Simulation summary

Crystal & Space group & Functional & Birefringence & Index of refraction & experimental value \\
\hline
α-FeBiO3 & - & HSE06, on the structure from r2SCAN+U, of the electrons alone, at long wavelengths & 0.123 & 2.513 & size of the birefringence = 0.34 (at 550 nm, optically negative, 297 K, retardation measured on an oblique cut); FeBiO3 (R3c): refractive index = 2.6 (film, at 635 nm, transmission) \\
ordered AcZrTa0.5Nb0.5O6 & P2 & PBE0, of the electrons alone, at long wavelengths & 0.154 & 1.955 & - \\
MoO3 & P2_12_12_1 & HSE06, of the electrons alone, at long wavelengths & 0.250 & 2.217 & MoO3 (Pnma): refractive index = 2.3 \\
AlZnNaS3 & Cc & r2SCAN, of the electrons alone, at long wavelengths & 0.029 & 2.052 & - \\